First-principles data

With PBE, we obtain for wurtzite AlN (P6_3mc) (+0.8% [11-20] uniaxial strain) a volume of 10.8 Å³ per atom. In the lab, unstrained AlN (P63mc) shows a volume of 10.43 Å³/atom (diffraction).

With PBEsol, we obtain for cubic perovskite AlYO3 a volume of 10.0 Å³ per atom. When AlYO3 (P63/mmc) is measured, the volume is 12.34 Å³/atom (diffraction).

Calculations on tetragonal SrHfO3 (I4/mcm) with SevenNet-0 (machine-learned potential) yield a volume of 13.9 Å³ per atom.

Calculations on RbGd3F10 (Fm-3m) with PBE+U yield a volume of 15.2 Å³ per atom. Experimentally, RbGd3F10 (P63mc) has a volume of 14.73 Å³/atom (293 K, diffraction).

Calculations on W7Mo (P-4m2) (-3% uniaxial strain along [110]) with GFN1-xTB (tight binding) yield a volume of 17.7 Å³ per atom.

With vdW-DF-cx, we obtain for Mg2PI (R3m) a volume of 30.5 Å³ per atom.

Calculations on WBC (P-6m2) with PBEsol yield a volume of 9.0 Å³ per atom.

With PBE, we obtain for Ti2SrBaO6 (Fm-3m) ((001)-plane biaxial strain: -3%) a volume of 12.2 Å³ per atom.

Calculations on PtH (Fm-3m) with PET-OMat-S (machine-learned potential) yield a volume of 9.3 Å³ per atom.

Calculations on AlB2-type MgB2 (+3% [1-100] uniaxial strain) with PBE yield a volume of 9.8 Å³ per atom. Experiment gives unstrained MgB2 (P6/mmm) a volume of 9.68 Å³/atom (diffraction).

With rev-vdW-DF2, we obtain for Bi2MnTe4 (R-3m) a volume of 31.6 Å³ per atom. As measured, it has a volume of 31.69 Å³/atom (diffraction).

With PBE, we obtain for Ca2N (R-3m) (under an applied pressure of 4.5 GPa) a volume of 21.6 Å³ per atom. In experiments on Ca2N (R-3m) at ambient pressure, the volume is 24.02 Å³/atom (298 K, diffraction).